r²SCAN gives Cu₂As (P4/nmm) a volume of 14.0 Å³ per atom. As measured, it has a volume of 14.21 Å³/atom (diffraction).
PBEsol gives Al₅N₂P₂Sb (R3m) (+1.5% strain applied along the [112̄0] axis) (remark: without LO-TO splitting) a highest zone-center phonon frequency of 698 cm⁻¹.